Calculations on tetragonal Ag4Zn5 [I4/mmm, #139] with DFT (r2SCAN) yield an electron-phonon resistivity at 300 K of 5.6 micro-ohm cm. Calculations on rhombohedral SrMg2Cu2Ge2 [R-3m, #166] with DFT (r2SCAN) yield an electron-phonon resistivity at 300 K of 19.0 micro-ohm cm. With DFT (r2SCAN), we obtain for Pd5InSe [P4/mmm] an electron-phonon resistivity at 300 K of 32.0 micro-ohm cm. With DFT (r2SCAN), we obtain for tetragonal Ta3B2 [P4/mbm, #127] an electron-phonon resistivity at 300 K of 9.2 micro-ohm cm. With DFT (r2SCAN), we obtain for orthorhombic NbMoNi6 [Pmm2, #25] an electron-phonon resistivity at 300 K of 29.0 micro-ohm cm. With DFT (r2SCAN), we obtain for FeSi-type TcSi an electron-phonon resistivity at 300 K of 67.0 micro-ohm cm. Calculations on hexagonal EuTl2 [P63/mmc, #194] with DFT (PBEsol) yield an electron-phonon resistivity at 300 K of 55.0 micro-ohm cm. Calculations on Zr2InC MAX phase with DFT (r2SCAN) yield an electron-phonon resistivity at 300 K of 15.0 micro-ohm cm. With PBEsol with spin–orbit coupling, we obtain for PaAs [Fm-3m] an electron-phonon resistivity at 300 K of 14.0 micro-ohm cm. With DFT (r2SCAN), we obtain for tetragonal LaOsGe3 [I4mm, #107] an electron-phonon resistivity at 300 K of 33.0 micro-ohm cm. Calculations on Ca2SnGe2 [P4/mbm] with PBEsol with spin–orbit coupling yield an electron-phonon resistivity at 300 K of 34.0 micro-ohm cm. Calculations on tetragonal Co2Pt3Cu [P4/mmm, #123] with DFT (PBEsol) yield an electron-phonon resistivity at 300 K of 4.9 micro-ohm cm. With DFT (r2SCAN), we obtain for orthorhombic Zr3Cu4Si4 [Immm, #71] an electron-phonon resistivity at 300 K of 46.0 micro-ohm cm. Calculations on tetragonal NiRh4Zn5 [P4/mmm, #123] with DFT (r2SCAN) yield an electron-phonon resistivity at 300 K of 5.8 micro-ohm cm. Calculations on tetragonal CaSc2Pd3 [P4/mmm, #123] with DFT (r2SCAN) yield an electron-phonon resistivity at 300 K of 10.0 micro-ohm cm. With DFT (PBEsol), we obtain for monoclinic Cr2TiTe4 [C2/m, #12] an electron-phonon resistivity at 300 K of 100.0 micro-ohm cm. With DFT (r2SCAN), we obtain for orthorhombic Nb4AuIn [Cmmm, #65] an electron-phonon resistivity at 300 K of 20.0 micro-ohm cm. Calculations on tetragonal Hf2Al [I4/mcm, #140] with PBEsol with spin–orbit coupling yield an electron-phonon resistivity at 300 K of 54.0 micro-ohm cm. With DFT (PBEsol), we obtain for tetragonal MnNi6Zn [P4/mmm, #123] an electron-phonon resistivity at 300 K of 6.7 micro-ohm cm. Calculations on AlB2-type ScB2 [P6/mmm] with DFT (r2SCAN) yield an electron-phonon resistivity at 300 K of 8.7 micro-ohm cm. Experimentally, ScB2 (P6/mmm) has a resistivity of 15 μΩ cm (295 K). Calculations on rhombohedral Fe5Al2 [R-3m, #166] with DFT (PBEsol) yield an electron-phonon resistivity at 300 K of 14.0 micro-ohm cm. With DFT (r2SCAN), we obtain for SrCu2Sn2 [C2/m] an electron-phonon resistivity at 300 K of 19.0 micro-ohm cm. With DFT (PBEsol), we obtain for CoNi [Pmma] an electron-phonon resistivity at 300 K of 2.2 micro-ohm cm. As measured, CoNi (Fm-3m) has a resistivity of 24 μΩ cm (298 K). Calculations on cubic HfSb [P213, #198] with DFT (r2SCAN) yield an electron-phonon resistivity at 300 K of 21.0 micro-ohm cm. Calculations on rhombohedral Zr3C [R-3m, #166] with DFT (r2SCAN) yield an electron-phonon resistivity at 300 K of 58.0 micro-ohm cm. With DFT (r2SCAN), we obtain for orthorhombic NbNi3 [Pmmn, #59] an electron-phonon resistivity at 300 K of 25.0 micro-ohm cm. With DFT (r2SCAN), we obtain for Pr4C2Cl5 [Immm] an electron-phonon resistivity at 300 K of 150.0 micro-ohm cm. Calculations on tetragonal trimolybdenum phosphide (Mo3P) [I-42m, #121] with DFT (r2SCAN) yield an electron-phonon resistivity at 300 K of 150.0 micro-ohm cm. Calculations on GdIr3B2 [P6/mmm] with DFT (PBEsol) yield an electron-phonon resistivity at 300 K of 42.0 micro-ohm cm. Calculations on Pd3Te2 [R32] with PBEsol with spin–orbit coupling yield an electron-phonon resistivity at 300 K of 16.0 micro-ohm cm. With DFT (r2SCAN), we obtain for trigonal Y2CuGa3 [P3m1, #156] an electron-phonon resistivity at 300 K of 32.0 micro-ohm cm. Calculations on orthorhombic Gd2B3C2 [Cmmm, #65] with DFT (PBEsol) yield an electron-phonon resistivity at 300 K of 33.0 micro-ohm cm.